TaNiTe<sub>2</sub> (space group Pmna, No. 53) by HSE => calculated energy band gap 0.00 eV
Rb<sub>3</sub>LiMn<sub>2</sub>Cl<sub>9</sub> (space group P-3m1, No. 164) by HSE => calculated energy band gap 0.00 eV
NaBiP<sub>4</sub>O<sub>12</sub> (space group P2<sub>1</sub>/c, No. 14) by HSE => calculated energy band gap 6.27 eV
NiRu<sub>2</sub>Pt (space group Pmma, No. 51) by HSE => calculated energy band gap 0.00 eV
ScNbRu<sub>2</sub> (space group Pmma, No. 51) by r²SCAN => calculated energy band gap 0.00 eV
cubic Ba<sub>2</sub>BiTaO<sub>6</sub> by GW (G0W0@r²SCAN) => calculated energy band gap 4.10 eV; vs measured: Ba2BiTaO6 (R-3): band gap = 3.2 eV (film, 40 nm, optical absorption)
Sr2SmCu2NbO8 (space group I4/mcm) by r²SCAN+U (remark: 4f levels left out) => calculated energy band gap 1.31 eV
MgRhCuAu (space group F-43m, No. 216) by r²SCAN => calculated energy band gap 0.00 eV
Ba<sub>3</sub>SrNb<sub>2</sub>O<sub>9</sub> (space group P6<sub>3</sub>/mmc, No. 194) by HSE => calculated energy band gap 4.96 eV
EuNpO<sub>3</sub> (space group Pnma, No. 62) by HSE => calculated energy band gap 1.61 eV
Li<sub>7</sub>Ti<sub>5</sub>O<sub>12</sub> (space group P1, No. 1) by HSE => calculated energy band gap 1.29 eV
NaCuF<sub>4</sub> (space group P2<sub>1</sub>/c, No. 14) by HSE => calculated energy band gap 3.72 eV
K<sub>3</sub>PbCd<sub>2</sub>F<sub>9</sub> (space group P-3m1, No. 164) by HSE => calculated energy band gap 4.69 eV
Ti5Ni2Ge (space group I4/mcm) by r²SCAN => calculated energy band gap 0.00 eV
ordered Cu<sub>4</sub>Se<sub>2.5</sub>S<sub>0.5</sub> (space group F-43m, No. 216) by r²SCAN => calculated energy band gap 0.00 eV
NbCo2P (space group Pnma) by r²SCAN => calculated energy band gap 0.00 eV